Boltzmann transport at a constant relaxation time (r2SCAN's bands fitted to HSE06's, with spin-orbit coupling) predicts that cubic Na3P (space group P213) (temperature: 600, bands: hse06, doping: 21) has a doping-optimized n-type power factor at 600 K for a 10 fs scattering time of 3.8 μW/(cm K²), a best-axis power factor S²σ at optimal electron doping at 600 K for a relaxation time of 10 fs of 3.8 μW/(cm K²), a thermoelectric power factor (PF) anisotropy ratio, best/worst axis, with electron doping optimized for the best axis (T = 600 K) of 1.0, a Seebeck coefficient at 600 K and a hole concentration of 10²¹ cm⁻³ in the constant relaxation time approximation of 189 μV/K, a hole transport effective mass at 600 K and a carrier density of 10²¹ cm⁻³ of 1.37 mₑ and a Fermi surface complexity factor at a hole concentration of 10²¹ cm⁻³ and 600 K of 5.7.
Boltzmann equation in r2SCAN+U predicts that rhombohedral NiZrB2O6 (space group R-3) (temperature: 300) (remark: without scattering by spins) has an average lattice thermal conductivity at 300 K (r2SCAN+U) of 9.00 W/mK, a lattice thermal conductivity along the least conductive direction at 300 K (BTE, r2SCAN+U) of 8.05 W/mK and a κ_L,max/κ_L,min at 300 K from the r²SCAN+U phonon BTE of 1.17.
a photodiode's simulation (drift-diffusion, with HSE06's gap and carriers and r2SCAN+rVV10's spectrum) predicts that rhombohedral MgGe2As2Se2 (space group R-3m) (wavelength: 850, thickness: 1500, diameter: 30, bias: 3, gap: HSE06, bands: hse06) has a photodiode 3 dB bandwidth of 19.95 GHz, a QE at 850 nm of 88 %, a bandwidth-efficiency product (BEP) of 17.65 GHz and a saturation photocurrent per unit area of 2695.6 A/cm².
r2SCAN+rVV10 predicts that RuSb4 (space group P21/c) has a volume of 25 Å^3/atom.
r2SCAN+rVV10 gives AlPO4 (space group P21) a volume of 15 Å^3/atom. As measured, AlPO4 (P3121) has a volume of 12.89 Å³/atom (diffraction).
r²SCAN gives hexagonal WHfC2 (space group P63/mmc) a density of 14.35 g/cm³, an atomisation energy per atom of 8.00 eV atom⁻¹ and a total DOS at the Fermi energy of 0.025 per eV per atom.
LDA predicts that trigonal Ir3Rh2AgSb4Te2Se6 (space group P-3) has a density of 9.66 g/cm³ and a total DOS at the Fermi energy of 0.09 per eV per atom.
r2SCAN+U gives monoclinic VMg2O3 (space group C2/m) a thermal-conductivity-weighted median phonon mean free path Λ_50 at 300 K (Boltzmann transport, r2SCAN with Hubbard U) of 51.0 nm and a four-phonon contribution to the total scattering rate of heat-carrying phonons at 300 K (BTE, r2SCAN+U) of 5.2 %.
r2SCAN+rVV10 gives rhombohedral YCa2N2 (space group R-3m) a 1064 nm reflectivity contrast between light polarizations of 1 points.
r2SCAN+rVV10 predicts that Sb3AsO6 (space group P-1) has a ΔE_f of -1.4 eV atom⁻¹.
r²SCAN predicts that fersmite (Nb2CaO6) has a magnetization M of 0.0 μB per atom.
r²SCAN predicts that trigonal La2O2Te (space group P-3m1) (temperature: 300) has a maximum directional lattice thermal conductivity at 300 K from the Boltzmann transport equation with r2SCAN of 8.99 W/mK, a r2SCAN-BTE orientationally averaged lattice thermal conductivity at 300 K in the isotopically pure limit of 8.08 W/mK, a four-phonon contribution to the total scattering rate of heat-carrying phonons at 300 K (BTE, r2SCAN) of 6.0 %, a phonon MFP at 50% of cumulative κ_L at 300 K from the Boltzmann transport equation with r2SCAN of 34.8 nm, a κ_ph,a (300 K, r2SCAN BTE) of 7.44 W/mK and a lattice thermal conductivity along the b axis at 300 K (BTE, r2SCAN) of 7.44 W/mK.
r2SCAN+U predicts that orthorhombic OsFeCa2O6 (space group Pna21) has a shear modulus of 81 GPa and an E of 210 GPa.
r²SCAN predicts that rhombohedral BiSnAsTe (space group R3m) has a density of 7.21 g/cm³, an energy above the convex hull of competing phases of 9 meV per atom, an atomisation energy per atom of 2.81 eV atom⁻¹ and a total DOS at the Fermi energy of 0.04 per eV per atom.
r²SCAN predicts that a (112)-oriented orthorhombic MoTiB4 surface (space group Immm) has a γ_surf of 2.0 J m-2.
r²SCAN predicts that TaP (space group I41md) has a shear modulus of 128 GPa and an E of 320 GPa.
r2SCAN+rVV10 gives orthorhombic InS (space group Pnma) a density of 4.70 g/cm³, an energy above the convex hull of competing phases of 15 meV per atom and an atomisation energy per atom of 3.54 eV atom⁻¹. Measurements on InS (orthorhombic, Pnnm) find a density of 5.2 g/cm³ (298 K).
r²SCAN predicts that orthorhombic NbAl2LiN4 (space group Pmn21) has an incompressibility of 140 GPa.
HSE06 predicts that trigonal Be2ZnTe3 (space group P3m1) (temperature: 300) has a lattice thermal conductivity along the c axis at 300 K (BTE, HSE06) of 16.98 W/mK.
r²SCAN gives a (112)-oriented tetragonal AlMg2LiS4 surface (space group I-4) a γ_surf of 0.8 J m-2.
r2SCAN, of the electrons alone, at long wavelengths predicts that orthorhombic Ti3Sr2O8 (space group Cmm2) has a birefringence of 0.020 and an optical index n of 2.295.
r2SCAN+rVV10 gives a (01-12)-oriented rhombohedral SnInS2 surface (space group R-3m) a work function Φ of 4.9 eV.
r²SCAN gives monoclinic Al2CuSi2As5 (space group C2) a shear modulus of 48 GPa and an E of 121 GPa.
r²SCAN gives a (11-1)-oriented monoclinic In4ZnHg3Cs4Te12 surface (space group C2/c) (remark: may be polar) a γ_surf of 0.3 J m-2.
HSEsol gives orthorhombic Ga3AsP3H3 (space group Cmc21) a calculated E_g of 2.3 eV.
r2SCAN+rVV10 gives the (1-11) surface of Ag2Mg5Cd3I18 (space group P1) a γ_surf of 0.2 J m-2.
r2SCAN's bands fitted to HSE06's (with spin-orbit coupling) predicts that rhombohedral Ta2Au3Cu3Te8 (space group R3m) (temperature: 600, bands: hse06, carriers: electrons, doping: 19) has a HSE06+SOC band gap of the bands used of 1.61 eV.
PBEsol, with HSE06's band energies predicts that NbFeSb (space group F-43m) (carriers: electrons) has an electron mobility along the highest-mobility axis (full matrix elements) of 610 cm² V⁻¹ s⁻¹, a μ(m*_DOS/m_0)^(3/2) for electrons of 360 cm² V⁻¹ s⁻¹, an electron transport lifetime τ_tr of 120 fs, an absolute value of the Seebeck coefficient S at n = 10¹⁸ cm⁻³ (n-type, same model) of 400 μV/K, a percentage of n-type resistivity due to acoustic-phonon scattering, rounded to the nearest 5% of 15 % and an electron density-of-states effective mass (HSE06) of 0.71 mₑ.
r²SCAN predicts that rhombohedral V2NH (space group R-3m) has a ΔE_f of -0.9 eV atom⁻¹.
HSE06 predicts that hexagonal ReNaN2 (space group P63/mmc) (temperature: 300) has a κ_L along the highest-κ_L direction (BTE, HSE06, 300 K) of 102.74 W/mK, a κ_L,avg (300 K, isotopically pure, BTE, HSE06) of 72.49 W/mK, a HSE06-BTE ratio of four-phonon to total scattering for heat-conducting modes at T = 300 K of 13.2 %, a cutoff MFP giving half of the total lattice thermal conductivity at 300 K by the BTE with the HSE06 hybrid functional of 105.8 nm, a phonon thermal conductivity along a at 300 K from the BTE with HSE06 force constants of 102.74 W/mK and a lattice contribution to the thermal conductivity along b at 300 K (Boltzmann transport, HSE06 hybrid functional) of 102.74 W/mK.
r2SCAN+U gives hexagonal VO (space group P63/mmc) (temperature: 300) (remark: without scattering by spins) a lattice thermal conductivity along the most conductive direction at 300 K (BTE, r2SCAN+U) of 60.98 W/mK, an average κ_L at 300 K without isotope scattering (r2SCAN+U, phonon BTE) of 57.72 W/mK, a lattice thermal conductivity along the a axis at 300 K from the Boltzmann transport equation with r2SCAN+U of 56.04 W/mK, a r2SCAN+U phonon thermal conductivity in the b direction at 300 K from the Boltzmann transport equation of 56.04 W/mK and a phonon thermal conductivity in the c direction at 300 K from the BTE with r2SCAN+U force constants of 60.98 W/mK.
r2SCAN+rVV10 predicts that tetragonal Bi2IrRhHf2 (space group P-4m2) has a density of 13.72 g/cm³, an energy above the convex hull of competing phases of 3 meV per atom and an atomisation energy per atom of 6.03 eV atom⁻¹.